First-principles data

According to PBE, Pt₃Pd₃GeSi₂ (P31m) has a unit-cell edge length a of 6.496 angstrom and a lattice constant c of 3.727 angstrom.
According to r2SCAN, MgAgSb (F4̄3m) has a unit-cell edge length a of 6.507 angstrom.
At the PBEsol level, a substitutional Br atom in t-Se (1 in every 27 substituted) (remark: doubtful: the k-mesh, or the interpolation on it, may be too coarse) shows a unit-cell edge length a of 4.019 angstrom, a lattice constant c of 5.259 angstrom, a mean distance between the dopant and its 2 nearest neighbours of 2.829 angstrom and a relative change in mean atomic volume of -0.926 %.
According to PBE, N substituting for C in GeSiCSn (R3m) (1 in every 7 substituted) has a unit-cell edge length a of 3.788 angstrom, a lattice constant c of 18.48 angstrom, a mean distance between the dopant and the closest atom of 1.831 angstrom and a relative change in mean atomic volume of 0.548 %.
At the r2SCAN+D3(BJ) level, TaWS₄ (P6̄m2) shows a unit-cell edge length a of 3.245 angstrom and a lattice constant c of 12.30 angstrom.
At the PBE+D3(BJ) level, ordered In₀.₅Ga₀.₅S (P6̄m2) shows a unit-cell edge length a of 3.735 angstrom and a lattice constant c of 15.71 angstrom.
At the PBEsol level, Ti₂NbCN₂ (Immm) shows a unit-cell edge length a of 3.029 angstrom, a lattice constant b of 4.295 angstrom and a lattice constant c of 9.138 angstrom.
According to PBE, Pt substituting for Ru in LiBa₃Ru₂O₉ (P6₃/mmc) (1 in every 4 substituted) (remark: not the ground state) has a unit-cell edge length a of 5.829 angstrom, a lattice constant c of 14.38 angstrom, a mean distance between the dopant and its 6 nearest neighbours of 2.008 angstrom and a relative change in mean atomic volume of 0.431 %.
At the PBE+D3(BJ) level, CuAlI₄ (C2/m) shows a unit-cell edge length a of 13.49 angstrom, a lattice constant b of 3.989 angstrom, a lattice constant c of 6.921 angstrom, a ρ of 5.419 g cm⁻³, a mean NN distance of 2.761 angstrom and a β (conventional cell) of 100.2 deg.
Experiment gives AlAs (F-43m) a = 5.661 Å (powder, Debye-Scherrer X-ray diffraction). According to PBEsol, cubic AlAs has a unit-cell edge length a of 5.681 angstrom.
At the PBEsol level, P substituting for Si (site 1 of 8) in GeSi₂ (P3m1) (1 in every 32 substituted) shows a unit-cell edge length a of 3.895 angstrom, a lattice constant c of 19.01 angstrom, a mean distance between the dopant and its 4 nearest neighbours of 2.390 angstrom and a relative change in mean atomic volume of -0.300 %.
Measurements on Zn2SiO4 (I-42d) find a = 7.007, c = 6.464 Å (diffraction structure refinement). At the PBE level, Zn2SiO4 (I-42d) shows a unit-cell edge length a of 7.123 angstrom and a lattice constant c of 6.518 angstrom.
According to PBEsol, Hg substituting for Ga in InGaP2 (P3m1) (1 in 9) has a unit-cell edge length a of 3.997 angstrom, a lattice constant c of 6.611 angstrom, a mean distance between the dopant and its 4 nearest neighbours of 2.527 angstrom and a relative change in mean atomic volume of 0.818 %.
At the PBE level, a substitutional Co atom in hexagonal close-packed Os (1 in every 36 substituted) shows a unit-cell edge length a of 2.748 angstrom, a lattice constant c of 4.339 angstrom, a mean distance between the dopant and its 12 nearest neighbours of 2.706 angstrom and a relative change in mean atomic volume of -0.618 %.
In experiments on La2O2S (P-3m1), a = 4.051, c = 6.943 Å (A-type rare earth oxide). According to PBEsol, hexagonal La₂O₂S (P3̄m1) has a unit-cell edge length a of 4.020 angstrom and a lattice constant c of 6.876 angstrom.
At the PBE level, ordered Cd₀.₂₅Zn₀.₇₅Se₀.₂₅S₀.₂₅Te₀.₅ (Cm) shows a unit-cell edge length a of 8.529 angstrom, a lattice constant b of 8.470 angstrom and a lattice constant c of 5.983 angstrom.